r2SCAN gives Ba$_8$Nb$_7$O$_{24}$ (P3m1, trigonal) (remark: the magnetic order is undecided) a net moment of 0.01 μB per atom.

r²SCAN+rVV10 gives K$_3$TiMn$_2$As$_3$S (Cm, monoclinic) a net moment of 0.00 μB per atom.

r²SCAN+rVV10 predicts that Mg2In2Te5 (R-3m) (no spin) has a theoretical band gap of 0.85 eV.

r2SCAN predicts that SrLa$_2$CuO$_5$ (Pnma, orthorhombic) has a density of 5.98 g/cm³, an energy above competing phases of 88 meV/atom and a cohesive energy of 5.91 eV/atom.

r2SCAN predicts that Au$_6$AlSi (I-42m, tetragonal) has an energy of formation of -0.04 eV per atom.

r2SCAN predicts that TaMn$_2$Fe$_6$(5-4-13) surface (R-3, rhombohedral) has a work function of 4.00 eV.

r²SCAN+U predicts that orthorhombic dysprosium chromite has a volume of 10.9 Å³ per atom. Measurements on DyCrO3 (Pnma) find a volume of 10.97 Å³/atom (diffraction).

r²SCAN+U predicts that Ni$_2$PtO$_4$ (P222$_1$, orthorhombic) has a bulk modulus of 178 GPa.

r²SCAN+rVV10 predicts that Ru$_2$Pd$_3$Sb$_5$ (Pnma, orthorhombic) has a volume of 19.2 Å³ per atom.

r²SCAN+rVV10 gives FeTiAsSe$_2$ (P2$_1$/m, monoclinic) an energy of formation of -0.67 eV per atom.

HSE06 predicts that HfSnSe3 (R3m) has a theoretical band gap of 0.13 eV.

r2SCAN gives CsRb$_2$In$_6$ (Imma, orthorhombic) a bulk modulus of 20 GPa.

r²SCAN+U+rVV10 predicts that Sn$_2$VO$_5$ (P2$_1$/c, monoclinic) has a theoretical band gap of 0.67 eV.

r2SCAN predicts that ScTh$_3$P$_2$O$_3$N (P3m1, trigonal) has a bulk modulus of 138 GPa.

r2SCAN gives tetragonal tungsten disilicide(110) surface (I4/mmm, tetragonal) a work function of 4.22 eV. Measurements on WSi2 (I4/mmm) find a work function of 4.62 eV.

r2SCAN gives ZnTiN2 (Cm) a density of 5.53 g/cm³ and a cohesive energy of 4.95 eV/atom.